Calculated properties

When PtGe (Pnma) is measured, the volume is 16.14 Å³/atom (diffraction). According to r2SCAN+rVV10, PtGe (F-43m) has an average volume per atom of 21 Å^3/atom.

Experiment gives unstrained ZnO (P63mc) a volume of 11.80 Å³/atom (diffraction). At the MACE-MPA-0 (machine-learned potential) level, wurtzite zinc oxide ((0001) plane strained biaxially by +1.5%) shows an average volume per atom of 13 Å^3/atom.

Experimentally, TiN (Fm-3m) has a volume of 9.49 Å³/atom (diffraction). At the PBE level, rock-salt titanium nitride (Fm-3m) shows an average volume per atom of 10 Å^3/atom.

According to SevenNet-0 (machine-learned potential), potassium lanthanum bromide (K3LaBr6) (Fm-3m) has an average volume per atom of 44 Å^3/atom.

In the lab, unstrained YPtSb (F-43m) shows a volume of 23.05 Å³/atom (diffraction). According to PET-OMat-S (machine-learned potential), YPtSb (F-43m) (-2% biaxial strain in the (001) plane) has an average volume per atom of 24 Å^3/atom.

At the PBEsol level, ordered Hf0.5Zr0.5NbN2 (Pmm2) ((001) plane strained biaxially by -1%) shows an average volume per atom of 11 Å^3/atom.

According to PBE, wurtzite AlP (P63mc) has an average volume per atom of 21 Å^3/atom.

At the r2SCAN level, NaLaTi2O6 (sodium lanthanum titanate) (P4/mmm) shows an average volume per atom of 12 Å^3/atom.